{"compound": "PtNb₂S₄Se₂", "space_group": "#12", "system": "neutral Nb vacancy (VNb), 27-atom cell", "method": "HISS+SOC", "near-Fermi-level density of states (DOS, window half-width ≈ 0.4 eV) [states/eV per atom]": 0.122}
{"compound": "MnFe3", "space_group": "P63/mmc", "system": "(0001) surface, 3.9 Å film", "method": "GGA-PBEsol", "remark": "doubtful", "net spin moment [μB per atom]": 0.4}
{"compound": "AgCu₂", "space_group": "#12", "system": "Pt at the Ag position (PtAg) (13-fold site), 1 in 12", "method": "GGA-PBEsol", "substitution energy E_sub [eV]": -0.4}
{"compound": "Al₅BN₃As₃", "space_group": "#156", "system": "neutral B antisite on the Al site (BAl) (site 1 of 5), 48-atom cell", "method": "r²SCAN", "near-Fermi-level density of states (DOS, window half-width ≈ 0.4 eV) [states/eV per atom]": 0.109}
{"compound": "monoclinic WO₃", "space_group": "#14", "method": "r²SCAN", "unit-cell edge length a [Å]": 7.425, "b [Å]": 7.431, "cell parameter along the c axis [Å]": 10.62, "lattice parameter β (conventional cell) [degrees]": 133.4, "expt.": "a = 7.297, b = 7.528, c = 7.68 Å (monoclinic, powder, P21/n setting, XRD Rietveld refinement, on the paper's own axes)"}
{"compound": "L12 VCo₃", "system": "Bi at the vanadium position (Bi(V)), 1 in 8", "method": "PET-OMAD-S (machine-learned potential)", "substitution energy E_sub [eV]": 2.9}
{"compound": "SiGe₅O₁₂", "space_group": "#8", "method": "GGA-PBEsol", "V/N [Å3/atom]": 15}
{"compound": "HfFe6Zn6", "space_group": "C2/m", "system": "neutral Zn vacancy (site 3 of 3), 26-atom cell, from the pure elements", "method": "MACE-MPA-0 (machine-learned potential)", "formation energy E_f [eV]": 1.3}
{"compound": "LaPd₂Al₂", "space_group": "#129", "system": "Ag at the Pd position (AgPd) (4-fold site), 1 in 16", "method": "r²SCAN", "substitution energy E_sub [eV]": 1.3}
{"compound": "Fe₄Pt₃Pd₂", "space_group": "#12", "system": "(001) surface plane, 7.7 Å film", "method": "GGA-PBEsol", "near-Fermi-level density of states (DOS, window half-width ≈ 0.2 eV) [states/eV per atom]": 0.945, "near-EF spin polarization [%]": -59.55, "maximum spin magnetic moment on a single atom [μB]": 3.185}
{"compound": "La8Ru3Pt2", "space_group": "P-1", "system": "neutral Ru vacancy (7-fold site), 26-atom cell", "method": "GGA-PBEsol", "near-Fermi-level density of states (DOS, window half-width ≈ 0.4 eV) [states/eV per atom]": 0.818}
{"compound": "TaW₃Mo₃N₇", "space_group": "#8", "method": "HSE", "near-Fermi-level density of states (DOS, window half-width ≈ 0.4 eV) [states/eV per atom]": 0.386}
{"compound": "Mg₃Cd₂Zn₂O₇", "space_group": "#8", "system": "Ag at the Zn position (AgZn) (site 1 of 2), 1 in 6", "method": "DD-RSH-CAM", "remark": "doubtful", "theoretical widest gap in the density of states around EF [eV]": 2.843}
{"compound": "Ti₂NbSi₂", "space_group": "#127", "system": "neutral Nb antisite on the Ti site (NbTi), 30-atom cell", "method": "GGA-PBEsol", "near-Fermi-level density of states (DOS, window half-width ≈ 0.4 eV) [states/eV per atom]": 0.473}
{"compound": "β-BaV₂P₄O₁₄", "system": "F at the O position (F(O)) (site 5 of 7), 1 in 28", "method": "HSE", "remark": "doubtful", "theoretical widest gap in the density of states around EF [eV]": 2.009}
{"compound": "SrGeTeO₆", "space_group": "#149", "method": "HSE", "theoretical lowest direct bandgap [eV]": 5.416}
{"compound": "Nb₆MoRu", "space_group": "#139", "system": "Au at the Ru position (AuRu), 1 in 4", "method": "GGA-PBEsol", "substitution energy E_sub [eV]": 0.9}
{"compound": "KCl₂", "space_group": "#12", "method": "GGA-PBEsol", "V/N [Å3/atom]": 31}
{"compound": "Ca₂Ni₃CuSi₂", "space_group": "#156", "system": "(112̄0) surface plane, 4.0 Å film", "method": "GGA-PBEsol", "WF [eV]": 3.8}
{"compound": "CrIr2Zn", "space_group": "P4/mmm", "system": "(110) surface, 9.6 Å film", "method": "r²SCAN", "WF [eV]": 5.0}
{"compound": "MnCo₃Ga₂", "space_group": "#65", "system": "(010) surface plane, 5.9 Å film", "method": "GGA-PBEsol", "E_surf [J m-2]": 1.7}
{"compound": "Fe₃B₄", "space_group": "#71", "method": "PBEsol+DMFT", "long-time d-shell moment in the paramagnet (maximum over sites) [μB]": 0.911, "instantaneous d-shell moment (maximum over sites) [μB]": 1.878}
{"compound": "VMoNi₁₄", "space_group": "#44", "method": "r²SCAN", "V/N [Å3/atom]": 11}
{"compound": "Hf3ZrS5Se3", "space_group": "P3m1", "system": "neutral S-on-Se antisite (site 2 of 3), 36-atom cell, from the pure elements", "method": "GGA-PBEsol", "remark": "doubtful: it includes the strain energy of another functional's geometry", "formation energy E_f [eV]": -0.5}
{"compound": "Ti₂MnFePt₂Ga₂", "space_group": "#115", "system": "Ag at the Pt position (AgPt) (site 2 of 2), 1 in 8", "method": "r²SCAN", "remark": "doubtful", "unit-cell edge length a [Å]": 4.317, "cell parameter along the c axis [Å]": 6.256, "average bond length at the dopant site (8 nearest neighbors) [Å]": 2.668, "volumetric strain based on volume per atom [%]": 0.484}
{"compound": "Mn₁₀B₄GaGe", "space_group": "#97", "method": "SCAN+rVV10", "near-Fermi-level density of states (DOS, window half-width ≈ 0.4 eV) [states/eV per atom]": 0.483, "near-EF spin polarization [%]": 9.58, "maximum spin magnetic moment on a single atom [μB]": 2.853}
{"compound": "Au₅Ag₆Cu", "space_group": "#71", "system": "(001) surface plane, 6.0 Å film", "method": "PET-OMat-S (machine-learned potential)", "E_surf [J m-2]": 0.8}
{"compound": "Pd₃Au₇", "space_group": "#12", "system": "neutral Au antisite on the Pd site (AuPd) (next to 10 Au and 2 Pd), 30-atom cell", "method": "BEEF-vdW", "near-Fermi-level density of states (DOS, window half-width ≈ 0.4 eV) [states/eV per atom]": 0.352}
{"compound": "PtAgO₂", "space_group": "#10", "system": "Cd at the Ag position (CdAg) (site 2 of 2), 1 in 6", "method": "GGA-PBEsol", "remark": "doubtful: it relaxed to a cell whose proportions differ from the given one's by over 8%", "substitution energy E_sub [eV]": -0.6}
{"compound": "ZrNbO₄", "space_group": "#12", "method": "r²SCAN+D3(BJ)", "formation energy [eV per atom]": -3.2}
{"compound": "VTaC₂", "space_group": "#99", "system": "neutral vanadium antisite on the Ta site (site 2 of 3), 48-atom cell, from the pure elements", "method": "r²SCAN", "formation energy E_f [eV]": 0.3}
{"compound": "ordered SnMoS₃.₅Te₀.₅", "space_group": "#8", "system": "Nb at the Mo position (NbMo), 1 in 6", "method": "GGA-PBEsol", "remark": "doubtful: the cell isn't fully relaxed", "substitution energy E_sub [eV]": -1.0}